Compound; Space group; Case; measured; Method; Result
S22W7; No. 1; -; -; HSE; "computed Eg (direct) 2.34 eV; computed band gap including spin-orbit coupling 1.99 eV"
La7BiO12; P3m1; -; -; r2SCAN+rVV10; average volume per atom 16.2 A^3/atom
Sr2SnO4 (distrontium stannate); No. 138; -; Sr2SnO4 (Cmce): optical gap = 4.6 eV (roughly, at an unstated temperature, by optical absorption); HSE; computed electronic band gap 4.56 eV
ilmenite-type zinc tin trioxide; -; -; -; r²SCAN; "crystallographic density Dx 6.76 g/cc; ΔE vs. competing phases 55 meV per atom; cohesive energy 4.37 eV atom⁻¹"
CaCsO10Si4Tl; No. 2; -; -; GGA-PBEsol; "crystallographic density Dx 3.88 g/cc; ΔE vs. competing phases 0 meV per atom"
Ca2O8V3(2 2 -1) slab; No. 12; -; -; r²SCAN; E_surf 0.83 J/m2
FeGe3Mn4(10-12) slab; No. 162; -; -; r²SCAN; E_surf 1.28 J/m2
Ni2IrPt; R-3m; (10-17) surface; -; r²SCAN; E_surf 2.19 J/m2
B2S3; Cc; (010) surface; -; r²SCAN; E_surf 0.15 J/m2
ZrPdAgAu; Pmn21; -; -; r²SCAN; "shear modulus μ 44 GPa; modulus of elasticity 120 GPa"
Lu2AgCuO4; P-6m2; -; -; r²SCAN; net spin moment 0.00 μB per atom
Al3In3S8Si; No. 2; -; -; r2SCAN+rVV10; "shear modulus μ 10 GPa; modulus of elasticity 26 GPa"
AlAs2Ca3NaSe2; No. 10; neutral Se monovacancy; -; r2SCAN+rVV10; M_tot(with vacancy) − M_tot(pristine) 0.00 μB
Ge3Ta5(1 0 1) slab; No. 140; -; -; r²SCAN; E_surf 1.91 J/m2
Ag2MoO4; Fddd; (101) surface; -; r²SCAN; E_surf 0.35 J/m2
SiSe2; I-42d; -; -; HSE; net spin moment 0.00 μB per atom